DFT results

When V$_{6}$FeAu (space group Pm$\bar{3}$, cubic) is calculated with SevenNet-l3i5 (machine-learned potential), the volume is 13.6 Å³ per atom. When RhPt (space group R$\bar{3}$m, rhombohedral) is calculated with RPBE, the volume is 15.2 Å³ per atom. We ran WC on Sc2BC2 (space group I4/mmm) and found that its volume is 11.6 Å³ per atom. When TiNbO$_{4}$ (space group I$\bar{4}$m2, tetragonal) (-0.8% uniaxial strain along [110]) is calculated with r2SCAN, the volume is 12.4 Å³ per atom. We ran PBEsol on CoNi$_{3}$Si$_{2}$ (space group Pmc2$_{1}$, orthorhombic) and found that its volume is 10.6 Å³ per atom. When Pd$_{2}$Ni$_{2}$SiGe$_{3}$ (space group Pm, monoclinic) (+3% uniaxial strain along [100]) is calculated with MACE-MPA-0 (machine-learned potential), the volume is 14.7 Å³ per atom. We ran PBE on LiNbO3-type LiTaO$_{3}$ (started as Cc) and found that its volume is 10.8 Å³ per atom. When it is measured, the volume is 10.57 Å³/atom (293 K, diffraction). We ran PBEsol on BaCaZr2O6 (space group P4/mmm) and found that its volume is 14.2 Å³ per atom.